Simulation summary

r2SCAN gives LiNi6Si4 (space group P-6m2, #187) a resistivity at 300 K of 26.2 μΩ cm. PBEsol predicts that Pd3PtAl3Si (space group R3) has a resistivity at 300 K of 18.3 μΩ cm. r2SCAN predicts that LaCu4Ga (space group Cmmm, #65) has a resistivity at 300 K of 19.7 μΩ cm. In the lab, MoAlB (Cmcm) shows a resistivity of 34.4 μΩ cm (ceramic, hot-pressed, up to 96.7% dense). r2SCAN predicts that MoAlB MAB phase has a resistivity at 300 K of 21.8 μΩ cm. PBEsol predicts that LuCuSn (space group F-43m, #216) has a resistivity at 300 K of 24.7 μΩ cm. r2SCAN gives ZrBe5 (space group P6/mmm, #191) a resistivity at 300 K of 31.2 μΩ cm. r2SCAN gives RaGa2 (space group P6/mmm, #191) a resistivity at 300 K of 100.2 μΩ cm. r2SCAN predicts that LaAu5In (space group I-4m2, #119) has a resistivity at 300 K of 30.5 μΩ cm. PBEsol predicts that CaCoB4 (space group Cmmm, #65) has a resistivity at 300 K of 22.8 μΩ cm. r2SCAN predicts that BaSrCu2 (space group R3m, #160) has a resistivity at 300 K of 25.7 μΩ cm. In the lab, YB2 (P6/mmm) shows a resistivity of 39 μΩ cm (300 K). PBEsol predicts that AlB2-type YB2 has a resistivity at 300 K of 12.8 μΩ cm. r2SCAN gives Pd2CuZn (space group Fm-3m, #225) a resistivity at 300 K of 2.7 μΩ cm. r2SCAN gives LaGaSi (space group I41md) a resistivity at 300 K of 62.2 μΩ cm. Experiment gives Ba2N (R-3m) a resistivity of 160 μΩ cm (293 K, ideal resistivity). r2SCAN gives Ba2N (space group R-3m, #166) a resistivity at 300 K of 71.8 μΩ cm. PBEsol predicts that Zr2MoRu (space group Fm-3m, #225) has a resistivity at 300 K of 11.3 μΩ cm. PBEsol predicts that Y3InN (space group Pm-3m, #221) has a resistivity at 300 K of 22.6 μΩ cm. r2SCAN predicts that NaMg3In2 (space group P4/mmm) has a resistivity at 300 K of 10.0 μΩ cm. PBEsol gives Pd5HgP (space group P4/mmm, #123) a resistivity at 300 K of 10.4 μΩ cm. r2SCAN predicts that Pd5TlSe (space group P4/mmm, #123) has a resistivity at 300 K of 30.4 μΩ cm. PBEsol gives LiPt2In4 (space group P4/mmm, #123) a resistivity at 300 K of 7.2 μΩ cm. r2SCAN gives epsilon-Ti2N (space group P42/mnm) a resistivity at 300 K of 23.1 μΩ cm. r2SCAN gives CaMg2 (space group P6_3/mmc, #194) a resistivity at 300 K of 11.7 μΩ cm. PBEsol gives LuGaAl2 (space group P4/mmm, #123) a resistivity at 300 K of 9.4 μΩ cm. PBEsol predicts that Sr2MgPt2 (space group Immm, #71) has a resistivity at 300 K of 11.8 μΩ cm. PBEsol gives BaRh2P2 (space group I4/mmm, #139) a resistivity at 300 K of 32.0 μΩ cm. r2SCAN gives SrCu2Ga2 (space group I4/mmm, #139) a resistivity at 300 K of 16.0 μΩ cm. PBEsol predicts that VSi (space group P213) has a resistivity at 300 K of 27.1 μΩ cm. PBEsol predicts that Th2Sb2AsS (space group P4mm, #99) has a resistivity at 300 K of 12.0 μΩ cm. PBEsol gives YRh2Ge2 (space group I4/mmm) a resistivity at 300 K of 26.7 μΩ cm. r2SCAN predicts that CaZnGeH (space group P4/nmm) has a resistivity at 300 K of 23.5 μΩ cm. PBEsol gives RuSb (space group Pnma, #62) a resistivity at 300 K of 58.1 μΩ cm. PBEsol predicts that SrIr3B2 (space group P6/mmm, #191) has a resistivity at 300 K of 12.4 μΩ cm.